spinel CdIn2S4 by DFT-PBEsol -> lattice constant a 10.846 Å; vs measured: a = 10.797 Å
Ag2NbP2S8 in Pnma by optB88-vdW -> lattice constant a 12.236 Å, lattice constant b 26.851 Å, lattice constant c 6.815 Å; vs measured: a = 12.219, b = 26.372, c = 6.752 Å (diffraction, on the paper's own axes)
K2PdSe10 in Pbam by DFT-r2SCAN -> lattice constant a 8.474 Å, lattice constant b 16.719 Å, lattice constant c 11.189 Å
Heusler Co2FeGe in Fm-3m by r²SCAN+rVV10 -> lattice constant a 5.686 Å; vs measured: a = 5.738 Å (298 K)